{"formula": "AlB2-type YB2", "sg": "P6/mmm", "case": "-1.5% biaxial strain in the (10-10) plane", "xc": "GGA-PBEsol", "remark": "without LO-TO splitting", "highest zone-center phonon frequency [cm-1]": 674}
{"formula": "WSi₃C₄", "sg": "P3m1", "xc": "PET-OMAD-S (machine-learned potential)", "remark": "without LO-TO splitting", "highest zone-center phonon frequency [cm-1]": 845}
{"formula": "hcp magnesium", "sg": "P6₃/mmc", "case": "under biaxial strain of +1.5% in the (101̄0) plane", "experimental value": "unstrained Mg (hcp, P63/mmc): highest zone-centre phonon = 7.23 THz (290 K, Γ3+ mode, from force-constant fit to measured phonon data)", "xc": "PBE+rVV10L", "remark": "without LO-TO splitting", "highest zone-center phonon frequency [cm-1]": 242}
{"formula": "WAlN2", "sg": "P3m1", "xc": "PET-OMat-S (machine-learned potential)", "remark": "without LO-TO splitting", "highest zone-center phonon frequency [cm-1]": 759}
{"formula": "Y₂ScInN₄ (yttrium scandium indium nitride)", "sg": "R3̄m", "xc": "PET-OMat-S (machine-learned potential)", "remark": "without LO-TO splitting", "highest zone-center phonon frequency [cm-1]": 576}
{"formula": "diamond (carbon)", "case": "P = 12 GPa", "experimental value": "C (diamond, Fd-3m) at ambient pressure: highest zone-centre phonon = 1332 cm⁻¹ (single crystal, Raman)", "xc": "GGA-PBE", "remark": "without LO-TO splitting", "highest zone-center phonon frequency [cm-1]": 1327}
{"formula": "AlBNP", "sg": "P3m1", "case": "under biaxial strain of +1.6% in the (0001) plane", "xc": "GGA-PBEsol", "remark": "without LO-TO splitting", "highest zone-center phonon frequency [cm-1]": 842}
{"formula": "Cd₂PbS₃ (cadmium lead sulfide)", "sg": "I4̄m2", "xc": "PET-MAD-S 1.6 (machine-learned potential)", "remark": "without LO-TO splitting", "highest zone-center phonon frequency [cm-1]": 275}
{"formula": "intermetallic Ru₂CuNi", "sg": "P3m1", "xc": "GGA-PBEsol", "remark": "without LO-TO splitting", "highest zone-center phonon frequency [cm-1]": 286}
{"formula": "intermetallic Pd₃Pb", "sg": "Pm3̄m", "xc": "GGA-PBEsol", "remark": "without LO-TO splitting", "highest zone-center phonon frequency [cm-1]": 188}
{"formula": "intermetallic WV₂", "sg": "Fd3̄m", "xc": "r²SCAN", "remark": "without LO-TO splitting", "highest zone-center phonon frequency [cm-1]": 458}
{"formula": "ZrPtGe (zirconium platinum germanide)", "sg": "F4̄3m", "case": "uniaxial strain ∥ [110]: -3%", "xc": "SevenNet-l3i5 (machine-learned potential)", "remark": "without LO-TO splitting", "highest zone-center phonon frequency [cm-1]": 192}
{"formula": "ordered In₀.₂₅Al₀.₇₅N", "sg": "P3m1", "xc": "GGA-PBEsol", "remark": "without LO-TO splitting", "highest zone-center phonon frequency [cm-1]": 807}
{"formula": "cubic BAs", "sg": "F-43m", "case": "+2.4% uniaxial strain along [111]", "experimental value": "unstrained BAs (zinc blende, F-43m): highest zone-centre phonon = 698 cm⁻¹ (single crystal, 294 K, Raman spectroscopy)", "xc": "PET-MAD-S 1.6 (machine-learned potential)", "remark": "without LO-TO splitting", "highest zone-center phonon frequency [cm-1]": 671}
{"formula": "rhombohedral aluminum carbide", "case": "P = 4 GPa", "experimental value": "Al4C3 (R-3m) at ambient pressure: highest zone-centre phonon = 864.4 cm⁻¹ (powder, Raman)", "xc": "GGA-PBEsol", "remark": "without LO-TO splitting", "highest zone-center phonon frequency [cm-1]": 881}
{"formula": "AuPdSiSb", "sg": "P3m1", "xc": "GGA-PBEsol", "remark": "without LO-TO splitting", "highest zone-center phonon frequency [cm-1]": 210}
{"formula": "rock salt sodium fluoride", "sg": "Fm3̄m", "experimental value": "highest zone-centre phonon = 250.5 cm⁻¹", "xc": "GGA-PBE", "remark": "without LO-TO splitting", "highest zone-center phonon frequency [cm-1]": 226}
{"formula": "rock-salt InP", "sg": "Fm-3m", "experimental value": "InP (F-43m): highest zone-centre phonon = 304 cm⁻¹ (at room temperature, by Raman scattering, on a single crystal)", "xc": "PET-OMAD-S (machine-learned potential)", "remark": "without LO-TO splitting", "highest zone-center phonon frequency [cm-1]": 172}
{"formula": "beta′-AgMg", "xc": "PET-MAD-S 1.6 (machine-learned potential)", "remark": "without LO-TO splitting", "highest zone-center phonon frequency [cm-1]": 206}
{"formula": "intermetallic LiPd₂Sn", "sg": "Fm3̄m", "xc": "LDA", "remark": "without LO-TO splitting", "highest zone-center phonon frequency [cm-1]": 366}
{"formula": "scheelite-type NaO₄Re", "xc": "PET-OMAD-S (machine-learned potential)", "remark": "without LO-TO splitting", "highest zone-center phonon frequency [cm-1]": 961}
{"formula": "ordered Hf₀.₅Zr₀.₅C", "sg": "P4/mmm", "xc": "GGA-PBEsol", "remark": "without LO-TO splitting", "highest zone-center phonon frequency [cm-1]": 562}
{"formula": "K₄HgP₂ (potassium mercury phosphide)", "sg": "R3̄m", "experimental value": "highest zone-centre phonon = 341 cm⁻¹ (powder, far-infrared absorption)", "xc": "GGA-PBEsol", "remark": "without LO-TO splitting", "highest zone-center phonon frequency [cm-1]": 328}
{"formula": "D022 titanium trialuminide", "xc": "EAM (force field)", "remark": "doubtful: it relaxed to a cell whose proportions differ from the given one's by over 8%; without LO-TO splitting", "highest zone-center phonon frequency [cm-1]": 386}